Calculated properties

tetragonal Ti3NiH (titanium nickel hydride) in P42/mmc, No. 131 | DFT-r2SCAN | atomic volume: 12.6 Å3/atom
hexagonal Ca3Pt intermetallic in P6322, No. 182 | DFT-r2SCAN | atomic volume: 34.6 Å3/atom
rhombohedral YBO3 in R-3c, No. 167 | r2SCAN+rVV10 | atomic volume: 11.8 Å3/atom [measured: YBO3 (Cmcm): volume = 10.89 Å³/atom (diffraction)]
Ca3Y5As4 in R-3m | DFT-PBEsol | atomic volume: 29.8 Å3/atom